| Crystal | Space group | Method | Result | measured |
|---|---|---|---|---|
| rock-salt RbH | Fm-3m | HSE06 | theoretical Eg (direct) 3.586 eV | optical gap = 4.91 eV (at an unstated temperature, by optical transmission) |
| PdAu₅Al₆ | C2/m, No. 12 | PBEsol | average nearest-neighbor distance at the 8-coordinate Au site 2.734 Å | - |